Calculated properties

## YAl2 in Fd-3m
r2SCAN results
intrinsic resistivity at 300 K: 29 micro-ohm cm

## zinc-blende CdS, at 1 GPa
PBEsol results
volume per atom: 24 Å^3/atom
experiment: CdS (F-43m) at ambient pressure: volume 24.81 Å³/atom (diffraction)

## MgGeN$_{2}$ in P3m1, -1.5% biaxial strain in the (0001) plane
r2SCAN results
electron effective mass: 0.18 m₀

## Hf$_{2}$CN in R$\bar{3}$m
rev-vdW-DF2 results
DOS near E$_{F}$ (about ±0.2 eV): 0.223 states/eV per atom
mean carrier speed at the Fermi energy: 9.183 10⁵ m/s

## rock-salt CdO, at 4 GPa
PBEsol results
G$_{VRH}$: 52.68 GPa
Hill-averaged Young's modulus: 142.9 GPa
elastic stiffness constant C$_{11}$: 252.8 GPa
elastic stiffness constant C$_{12}$: 122.1 GPa
elastic stiffness constant C$_{44}$: 45.58 GPa
polycrystalline Poisson's ratio ν (Hill average): 0.356

## LaOCl in P4/nmm, at 3 GPa
PET-MAD-S 1.6 (machine-learned potential) results
lattice thermal conductivity (κ$_{xx}$ + κ$_{yy}$ + κ$_{zz}$)/3 at 300 K: 8.038 W m⁻¹ K⁻¹
in-plane (⊥ c) lattice thermal conductivity at 300 K: 10.39 W m⁻¹ K⁻¹
c-axis κ$_{lat}$ at 300 K: 3.341 W m⁻¹ K⁻¹
average lattice thermal conductivity of the isotopically pure crystal at 300 K: 8.145 W m⁻¹ K⁻¹

## BeSO$_{4}$ in I$\bar{4}$, -2% biaxial strain in the (001) plane
PBEsol results
G$_{VRH}$: 34.67 GPa
Hill-averaged Young's modulus: 78.37 GPa
elastic stiffness constant C$_{11}$: 82.90 GPa
elastic stiffness constant C$_{12}$: -18.99 GPa
elastic stiffness constant C$_{13}$: 29.32 GPa

## NbC in P$\bar{6}$m2, on the lattice of NbN
LDA results
Debye characteristic temperature from elastic data: 611.5 K
experiment: unstrained NbC (Fm-3m): Debye temperature 742 K (from elastic constants, per gram-atom basis, average or preferred value)

## Sn$_{3}$CuAg in P3m1
r2SCAN results
DOS near E$_{F}$ (about ±0.2 eV): 0.413 states/eV per atom

## SnAuSc in P6$_{3}$/mmc
r2SCAN results
DOS near E$_{F}$ (about ±0.2 eV): 0.774 states/eV per atom

## TiTaAl2 in Pmmm
PBEsol results
formation energy per atom: -0.3 eV atom⁻¹

## Ru$_{3}$TaTi$_{2}$ in P4/mmm
PBEsol results
elastic stiffness constant C$_{44}$: 94.19 GPa
ħω_p (directional average): 4.182 eV
intraband plasma energy for polarisation parallel to the basal plane: 4.407 eV
intraband plasma frequency ω$_{p}$ (E ∥ c): 3.693 eV
product of resistivity and electron mean free path, averaged over directions: 13.77 10⁻¹⁶ Ω m²
ρλ perpendicular to the c-axis: 12.89 10⁻¹⁶ Ω m²